First-principles data

We ran DFT (r2SCAN) on ZrTa2Nb2 (space group C2/m) and found that its avg. NN distance at the Zr site (14 neighbors) is 3.125 Å.

When monoclinic BiPTe2Br2 (space group Pm) is calculated with GW (G₀W₀@r2SCAN), the calculated VBM–CBM gap is 1.01 eV.

We ran RPA@r2SCAN on cubic GaTaO4 (space group F-43m) and found that its heat of formation is -2.48 eV per atom.

We ran r2SCAN+D4 on In3Ga5P2As6 (space group R3m) (at 3 GPa) and found that its calculated VBM–CBM gap is 0.48 eV.

When BaCa3SbTe2Cl (space group Immm) is calculated with DFT (r2SCAN) (remark: doubtful), the CBM effective mass is 0.41 m₀.

We ran SevenNet-0 (machine-learned potential) on rhombohedral LaSc3O6 (space group R3) and found that its C44 is 60.14 GPa, its isotropic Poisson ratio (VRH) is 0.310, its longitudinal sound speed in the polycrystalline material is 6.912 km/s, its aggregate shear-wave velocity VS is 3.625 km/s and its Debye temperature from elastic wave velocities is 512.8 K.

When trigonal TiHf2S4Se2 (space group P-3m1) is calculated with rVV10, the VRH shear modulus G is 24.12 GPa, the Young's modulus (Voigt–Reuss–Hill average) is 59.89 GPa, the C11 is 123.4 GPa, the C12 is 27.76 GPa, the C13 is 12.17 GPa and the C33 is 44.05 GPa.

We ran HSEsol on monoclinic TaIr2 (space group P2/m) and found that its DOS near EF (about ±0.4 eV) is 0.321 states/eV per atom.

When tetragonal CaZrSb (space group P4/nmm) is calculated with r2SCAN+SOC, the DOS near EF (about ±0.2 eV) is 0.307 states/eV per atom.

We ran DFT (r2SCAN) on rhombohedral CdHg4SeTe4 (space group R3m) and found that its min. optical phonon freq. at Γ (imag. as negative) is 15.95 cm^-1.

When monoclinic MgCd2BeTe4 (space group Pm) is calculated with hybrid DFT (HSE06), the calculated VBM–CBM gap is 2.23 eV.

We ran MACE-MPA-0 (machine-learned potential) on hexagonal Sr2Si3Al (space group P-6m2) and found that its K0 is 54 GPa.

When monoclinic K2Cd2SSe2 (space group C2/m) is calculated with DFT (r2SCAN) (remark: without LO-TO splitting), the highest-frequency Γ mode without LO–TO splitting is 337 cm^-1.

When tetragonal Cu3AlS4 (space group I-42m) (+2.25% axial strain in the [001] direction) is calculated with DFT (r2SCAN), the average volume per atom is 18.0 Å³ per atom.

We ran DFT-PBEsol on ZnC4H4Se4 (space group C2) and found that its frequency of the highest optical mode at Γ in the computed cell is 2941 cm^-1.

When tetragonal V2In (space group I4/mmm) is calculated with DFT (r2SCAN), the C13 is 91.92 GPa, the C33 is 215.4 GPa, the C44 is 111.5 GPa, the isotropic Poisson ratio (VRH) is 0.238, the longitudinal sound speed in the polycrystalline material is 5.952 km/s and the aggregate shear-wave velocity VS is 3.488 km/s.

We ran DFT (r2SCAN) on rhombohedral In5Ga2P5As2 (space group R3m) (+1.5% biaxial strain parallel to (0001), zero out-of-plane strain) (remark: without LO-TO splitting) and found that its highest-frequency Γ mode without LO–TO splitting is 356 cm^-1.

When monoclinic VNi (space group P2_1/m) (+1.6% strain along [010], no Poisson relaxation) is calculated with DFT (r2SCAN), the DOS near EF (about ±0.2 eV) is 1.189 states/eV per atom, the mean Fermi speed is 2.536 10⁵ m/s, the energy difference ΔE with respect to the unstrained lattice is 3.606 meV atom⁻¹ and the uniaxial tensile stress (negative in compression) is 5.974 GPa.

Experiment gives unstrained BP (zinc blende, F-43m) a highest zone-centre phonon of 794 cm⁻¹ (300 K, Raman scattering). When hexagonal BP (space group P-6m2) (-1% axial strain in the [1-100] direction) is calculated with r2SCAN+rVV10 (remark: without LO-TO splitting), the highest-frequency Γ mode without LO–TO splitting is 1004 cm^-1.

We ran DFT (r2SCAN) on monoclinic Ga2AlPTe3 (space group Cm) (remark: doubtful) and found that its hole effective mass mh* harmonically averaged over directions is 0.366 m₀.

We ran MACE-MPA-0 (machine-learned potential) on rhombohedral Nb2B (space group R3m) and found that its heat of formation is -0.31 eV per atom.

We ran HSE06+D3 on monoclinic LiYBr4 (space group C2/m) (remark: without LO-TO splitting) and found that its highest-frequency Γ mode without LO–TO splitting is 264 cm^-1.

We ran DFT (r2SCAN) on tetragonal TiNb2Si2 (space group P4/mbm) and found that its mass density is 6.198 g cm⁻³, its ⟨dNN⟩ is 2.514 Å, its a-axis lattice constant is 6.667 Å, its lattice parameter c is 3.494 Å and its avg. NN distance at the Nb site (6 neighbors) is 2.638 Å.

When Zr2MoAu (space group Fm-3m) is calculated with r2SCAN-L, the average volume per atom is 19.3 Å³ per atom.